Computed values

When rock-salt CaS [Fm-3m] (+2% uniaxial strain along [001]) is calculated with B3LYP, the calculated band gap E_g is 3.96 eV. As measured, unstrained CaS (Fm-3m) has a band gap of 4.43 eV. When rock salt aluminum nitride (ε_[111] = -1%, uniaxial) is calculated with PBEsol+D3, the mean atomic volume is 8.2 Å³ per atom. In experiments on unstrained AlN (P63mc), the volume is 10.43 Å³/atom (diffraction). We ran PBE on α-tungsten trioxide [P4/nmm] (-4.5% biaxial strain in (110), no Poisson relaxation) and found that its softest optical mode frequency at q = 0 (negative if unstable) is -294.3 1/cm. We ran r2SCAN on the silver copper vanadium oxide AgCuV2O4 [Cm] and found that its magnetization M is 0.50 μB per atom. We ran Stillinger-Weber (force field) on Cd3S2Se [P3m1] (+1.5% biaxial strain in (0001), no Poisson relaxation) and found that its ΔE vs. the undeformed cell is 5.146 meV/atom and its mean in-plane stress (negative in compression) is 2.074 GPa. We ran PBE on AsGa6P5 [Pmm2] and found that its mean atomic volume is 21.3 Å³ per atom. When ruthenium monosilicide [P63/mmc] (external pressure of 4.5 GPa) is calculated with r2SCAN (remark: doubtful), the average Fermi velocity is 2.408 10⁵ m/s. We ran PBE on CHf2N2Ti [P-3m1] and found that its E_form is -1.50 eV per atom. When BiSb3Te6 [R3m] is calculated with PBE+D3, the mean atomic volume is 33.5 Å³ per atom. When Pb2SeSnTe2 [P-3m1] is calculated with LDA (remark: doubtful: the gap is so narrow that the bands may be inverted), the average electron effective mass is 0.11 m₀. When Al8AsP3Sb4 [R3m] (external pressure of 3 GPa) is calculated with PBE0@PBE, the calculated band gap E_g is 1.59 eV. When the bismuth manganese vanadium oxide BiMn2VO7 [Cm] (ε_biax = -1% in the (001) plane) is calculated with LAK, the largest atomic spin magnetic moment is 3.742 Bohr magnetons. When the tungsten ruthenium iridium oxide WRuIr2O8 [Cmmm] (ε_biax = +0.5% in the (010) plane) is calculated with PBE, the mean atomic volume is 11.2 Å³ per atom. We ran RPBE on the indium gallium aluminum oxide InGaAl2O6 [Cm] (ε_[100] = +1%, uniaxial) and found that its average electron effective mass is 0.30 m₀. When MgSnN2 [P3m1] (on the lattice of MgGeN2) is calculated with PBEsol, the calculated E_g^dir is 0.254 eV. Experimentally, unstrained MgSnN2 (alloy, Fm-3m) has a band gap of 2.3 eV. We ran HSE06@PBE on the barium hafnium zirconium oxide Ba3HfZr2O9 [Cmmm] (ε_biax = -1.5% in the (001) plane) and found that its calculated E_g^dir is 5.332 eV. We ran LDA on GeI2LaY [R3m] (ε_biax = +3% in the (0001) plane) and found that its ΔE vs. the undeformed cell is 14.12 meV/atom and its mean in-plane stress (negative in compression) is 2.227 GPa. We ran LDA on AlH3 [R-3c] (-2.4% biaxial strain in the (0001) plane) and found that its average electron effective mass is 0.31 m₀. When the indium gallium nitride In2GaN3 [P-3m1] (ε_biax = +0.75% in the (10-10) plane) is calculated with LDA (remark: without LO-TO splitting), the highest Γ-point phonon frequency is 567 1/cm. When Ga2InN3 [P-3m1] (on the lattice of Sc2InN3) is calculated with PBEsol (remark: doubtful), the electronic density of states near the Fermi level (within about 0.4 eV) is 0.101 states/eV per atom. When LaYO3 [P-3m1] (+1% biaxial strain in the (10-10) plane, other dimensions held) is calculated with PW91, the calculated band gap E_g is 3.98 eV. We ran WC on the cadmium magnesium sulfide Cd2MgS3 [P3m1] (+3.6% biaxial strain in (0001), no Poisson relaxation) and found that its hole effective mass (harmonic mean over directions) is 0.443 m₀. We ran r2SCAN on BeCGeTe [I212121] (at the lattice parameters of BeSnCTe) (remark: doubtful) and found that its electronic density of states near the Fermi level (within about 0.2 eV) is 0.083 states/eV per atom. When intermetallic FeCoPt2 [Fm-3m] is calculated with EAM (force field) (remark: not the ground state), the mean atomic volume is 12.4 Å³ per atom.